Cr1 I1 S1 [Pmmn], temperature: 300, mass of: I, mass: 35.5 by Boltzmann equation in r2SCAN+rVV10, with I's mass set to 35.5 (remark: without scattering by spins) → Tr(κ<sub>ph</sub>)/3 at T = 300 K from the phonon Boltzmann equation at the r2SCAN level, with one atomic species assigned a different mass 12.93 W/m·K, phonon thermal conductivity κ<sub>ph</sub> in the highest-κ direction at 300 K, from the Boltzmann equation with r2SCAN and a modified mass for one element 22.90 W/m·K, smallest principal component of the lattice thermal conductivity tensor at 300 K from the Boltzmann transport equation with r²SCAN and a modified mass for one element 1.46 W/m·K, lattice thermal conductivity anisotropy κ<sub>max</sub>/κ<sub>min</sub> at 300 K with one element's mass changed (BTE, r2SCAN) 15.73, r2SCAN BTE isotope-pure κ<sub>ph</sub> at T = 300 K, averaged over directions, with one element assigned a different mass 13.07 W/m·K, r2SCAN phonon thermal conductivity in the a direction at 300 K from Boltzmann transport theory with one element's mass artificially altered 22.90 W/m·K
Au2 Bi1 Ca3 (301) surface [Pnma] by r2SCAN+rVV10 → surface energy γ 0.8 J/m²
ZnAs [Pbca] by HSEsol → computed energy gap 0.9 eV [measured: band gap 0.9 eV (diffuse reflectance)]
O3-NaTiO2 [R-3m] by r²SCAN → crystallographic density D<sub>x</sub> 4.02 g cm⁻³, decomposition energy (negative if stable) -4 meV per atom, cohesive energy 5.56 eV per atom, electronic DOS g(E<sub>F</sub>) 0.29 per eV per atom
KTeF<sub>5</sub> (potassium pentafluorotellurate) [Pbcm] by perturbation theory for the dielectric response (r2SCAN) → clamped-ion dielectric constant ε<sub>∞</sub> for polaron modeling 2.17
antiperovskite Sr<sub>3</sub>SnO by r²SCAN → formation enthalpy -1.7 eV per atom
ordered LiIn<sub>0.5</sub>Al<sub>0.5</sub>Te<sub>2</sub> (102) surface [I-4] by r²SCAN → surface energy γ 0.4 J/m²
L21 Co<sub>2</sub>ZrAl by r²SCAN → shear modulus G 99 GPa, Young's modulus E 244 GPa
B2 Pd13 [P-1] by r2SCAN, from the optical spectrum → Drude plasma frequency 4.43 eV
BaPd4Ga6 [P-6m2] by r²SCAN → redness minus yellowness (a* − b*) -12.9
orthorhombic magnesium germanium nitride [Pna2<sub>1</sub>] by r²SCAN → static dielectric constant ε<sub>0</sub> 9
Na1 O2 Sc1 [R-3m] by r²SCAN → crystallographic density D<sub>x</sub> 2.94 g cm⁻³, decomposition energy (negative if stable) 286 meV per atom, cohesive energy 5.52 eV per atom